DFT results

We ran GGA-PBE on tetragonal HgIn2Se4 (I-4) and found that its volume is 30 Å³ per atom. When it is measured, the volume is 28.00 Å³/atom (diffraction).